Calculations on PdNi2Ge4 (R-3m) with LDA yield a formation energy of -0.3 eV/atom.
Calculations on V2CuS4 (Imm2) (P = 20 GPa) with r2SCAN yield a theoretical band gap of 0.0 eV. When V2CuS4 (spinel, Fd-3m) at ambient pressure is measured, the band gap is 0 eV (a metal, no gap).
Calculations on SrTlB2O6 (R-3) with HSE06 (remark: without LO-TO splitting) yield a highest zone-center phonon frequency of 1260 cm-1.
Calculations on BaAgGa3 (I-4m2) (same cell size and shape as BaMgGa3) with r2SCAN yield a lowest optical phonon at the zone centre (negative if imaginary) of 52.10 cm⁻¹.
Calculations on NaY2AgSe4 (P2/m) with r2SCAN yield a formation energy of -1.7 eV/atom.
Calculations on NiCu2Ag (P2/m) with EAM (force field) yield a transverse speed of sound in a polycrystal of 1.516 km/s and an elastic Debye temperature of 215.8 K.
Calculations on Sc2AlN3 (Immm) with PBEsol yield an elastic Debye temperature of 924.1 K.
With HSE06, we obtain for Nb2MoZn (P4/mmm) (-0.75% uniaxial strain parallel to [110]) a volume of 16 Å³/atom.
With rev-vdW-DF2, we obtain for Rb2TaSBr5 (I4mm) a formation energy of -1.6 eV/atom.
With optB88-vdW, we obtain for Pb6S5Se (C2/m) (remark: doubtful) a mean electron effective mass of 0.15 m_e.
With PBEsol, we obtain for Sc2GaAlN4 (I-4) (+0.8% biaxial strain parallel to (001)) a volume of 13 Å³/atom.
With PET-MAD-S 1.6 (machine-learned potential), we obtain for Al4BSb5 (R3m) a volume of 27 Å³/atom.
With PBEsol, we obtain for TiSi3C4 (Pmm2) a hole mass (harmonic mean over directions) of 1.053 m_e, a shear modulus (Hill average) of 105.8 GPa, a Young's modulus (Hill average) of 270.8 GPa, a Poisson's ratio (Hill average) of 0.279 and a longitudinal speed of sound in a polycrystal of 10.07 km/s.
Calculations on SrCaNCl (R3m) with RS-DDH yield a theoretical smallest direct gap of 3.638 eV.
With WC, we obtain for Zr4C3P (Pm-3m) a volume of 14 Å³/atom.
Calculations on HfVSi2C4 (P3m1) with SevenNet-0 (machine-learned potential) yield a volume of 12 Å³/atom.
Calculations on Mg2GeSiAs4 (I-4) with LDA yield a hole mass (harmonic mean over directions) of 0.198 m_e.
Calculations on PdNiGe (P4/nmm) (-1% uniaxial strain parallel to [001]) with HSE06 yield a theoretical band gap of 0.0 eV.
With HSE06, we obtain for Rb6H4IBr (C2/m) (same cell size and shape as Cs6H4IBr) a theoretical band gap of 3.9 eV.
Calculations on Ag3VS2Te2 (Cmm2) with LDA+U yield a mean electron effective mass of 1.63 m_e.
With r2SCAN, we obtain for Cs4AgI3 (Cmmm) (P = 2 GPa) (remark: without LO-TO splitting) a highest zone-center phonon frequency of 94 cm-1.
With PBEsol, we obtain for Sc6YBiO12 (R-3) an elastic Debye temperature of 512.2 K.
Calculations on In2SnS (I-42d) with PET-OMat-S (machine-learned potential) yield a shear modulus (Hill average) of 14.59 GPa, a Young's modulus (Hill average) of 38.46 GPa, an elastic constant C11 of 46.10 GPa, an elastic constant C12 of 30.63 GPa, an elastic constant C13 of 28.48 GPa and an elastic constant C33 of 49.37 GPa.
With TPSS, we obtain for Ba2NbS2Se2 (I4/mmm) a formation energy of -1.7 eV/atom.
Calculations on Cd2SrAs2 (P-3m1) with r2SCAN yield a density of 5.915 g/cm³, a mean distance to the nearest neighbour of 2.825 Å, a lattice constant a of 4.484 Å, a lattice constant c of 7.452 Å and a mean distance from the Cd site to its 11 nearest neighbours of 3.326 Å. In the lab, it shows a = 4.46, c = 7.42 Å.
With rSCAN, we obtain for Zn2Mg2SeTe3 (R3m) (-2% uniaxial strain parallel to [11-20]) a theoretical band gap of 1.9 eV.
Calculations on yttrium disilicide (P6/mmm) (+1.2% uniaxial strain parallel to [1-100]) with r2SCAN yield a theoretical band gap of 0.0 eV. Experimentally, unstrained YSi2 (phase not stated) has a band gap of 0 eV (metallic, no gap).
Calculations on La2PtAu (R-3m) with PET-OMat-S (machine-learned potential) yield a volume of 29 Å³/atom.
Calculations on Ba2ScSbO6 (Fm-3m) with G0W0+BSE yield a refractive index at 589 nm with excitons of 2.087.
Calculations on TiOsGa2 (F-43m) with HSE06 yield a density of states within about 0.2 eV of the Fermi level of 0.069 states/eV per atom.
Calculations on In3Sn2GeSb3 (R3) with SevenNet-l3i5 (machine-learned potential) yield a bulk modulus of 30 GPa.
With LDA, we obtain for MgScIrSn (F-43m) a formation energy of -0.6 eV/atom.